Calculated properties

r2SCAN run on Na2BaHg3As3 (P-62m) finished: magnetic moment = 0.0 μB/atom
r2SCAN+rVV10 run on Pt3HgIn2 (P6/mmm) finished: magnetic moment = 0.0 μB/atom
r2SCAN+rVV10 run on cubic Pb2ScTaO6 finished: density = 9.18 g/cm³, energy above competing phases = 23 meV/atom, cohesive energy = 6.22 eV/atom
r2SCAN run on NbGeAs (P4/nmm) finished: volume = 17 Å³/atom
r2SCAN run on B2 HoHg finished: volume = 25 Å³/atom [expt.: volume = 24.23 Å³/atom (diffraction)]
r2SCAN+rVV10 run on Nb2Se (P4/nmm) finished: formation energy = -0.6 eV/atom
vdW-DF-cx run on molybdenite (MoS2) (P6_3/mmc) finished: magnetic moment = 0.0 μB/atom
r2SCAN run on tetragonal LaOF (P4/nmm) finished: highest vibration at Γ, without the longitudinal shift = 490 cm⁻¹, scattering efficiency of the strongest Raman line between 120 and 400 cm⁻¹ = 98.1 10⁻⁹ per cm and steradian, scattering efficiency of all the Raman lines between 120 and 400 cm⁻¹, longitudinal ones aside = 253.3 10⁻⁹ per cm and steradian, share of the strongest Raman line between 120 and 400 cm⁻¹ in the spectrum's area = 27 %
r2SCAN run on Ti2CH (R-3m) finished: magnetic moment = 0.0 μB/atom
r2SCAN run on Na2ZrHg3 (P4/mmm) finished: volume = 23 Å³/atom
HSE06+D3 run on AlSiAs (Pnma) finished: calculated least direct gap = 1.41 eV, density = 3.34 g/cm³
r2SCAN run on Sr2FeO3 (Immm) (remark: or more) finished: hole mass in the heaviest direction = 50 mₑ
r2SCAN run on BiPo (P-3m1) finished: plasmonic quality −ε1/ε2 at 250 nm = 1.36, reflectance at 250 nm = 57 %, transmittance of daylight through a film 10 nm thick = 8 %, contrast of the reflectance between polarisations at 250 nm = 17 points
r2SCAN run on La2PSe (R-3m) finished: phonon-limited resistivity at 300 K along the best direction in r2SCAN = 20.16 μΩ cm, ratio of the highest to the lowest resistivity by direction in r2SCAN = 1.19, phonon-limited resistivity at 77 K by Ziman's formula in r2SCAN = 3.45 μΩ cm, rise of the phonon-limited resistivity with temperature at 300 K in r2SCAN = 0.361 % per K, Drude lifetime of the electrons at 300 K in r2SCAN = 14.3 fs, plasma energy in r2SCAN = 4.01 eV
HSE06 run on TlPd2S3 (R-3m) finished: calculated band gap = 1.5 eV
HSE06 run on CsZnAs (P6_3/mmc) finished: calculated least direct gap = 1.15 eV
r2SCAN run on LaFe2P2 (I4/mmm) finished: root-mean-square Fermi velocity = 2.46 10⁵ m/s, excess of the majority spin's squared plasma frequency over the minority's = 0.0 eV²
r2SCAN run on KI5O12 (C2) (remark: without LO-TO splitting) finished: highest zone-center phonon = 818 cm-1
HSE06 run on AgNO3·H2O (C2) finished: calculated band gap = 3.6 eV
r2SCAN run on AgPbScS3 (Imm2) finished: calculated band gap = 1.4 eV
r2SCAN+rVV10 run on K2TlCl3 (P4/mmm) finished: magnetic moment = 0.0 μB/atom
r2SCAN run on Mg3Rh2B10 (Cmmm) finished: volume = 10 Å³/atom
the Bethe-Salpeter equation (on r2SCAN's bands, from G0W0's gap) run on K2NaCl3 (P-3m1) finished: calculated photon energy of the first bright exciton (counted from G0W0's gap) = 7.43 eV
r2SCAN, from the optical spectrum run on ScSn3 (Cmcm) finished: plasma energy of the free electrons = 4.70 eV
GW (G0W0 from r2SCAN) run on Ca2NCl (R-3m) finished: calculated band gap = 4.2 eV
PBE+D3 run on ordered SbBr1.5Cl1.5 (R3) finished: density = 3.76 g/cm³
HSE06+D3 run on RbCdSb (Pnma) finished: volume = 30 Å³/atom
r2SCAN run on ThSe2 (P-62m) finished: static dielectric constant = 34
DD-RSH-CAM run on LiSmS2 (R-3m) (remark: 4f levels left out) finished: calculated excess of the least direct gap over the band gap by DD-RSH-CAM = 1.01 eV
r2SCAN run on NiSbS (P213) finished: magnetic moment = 0.0 μB/atom
r2SCAN run on YC3 (Cmcm) finished: formation energy = -0.1 eV/atom
r2SCAN run on ZnAl2SiP4 (P222_1) finished: electronic permittivity = 8.28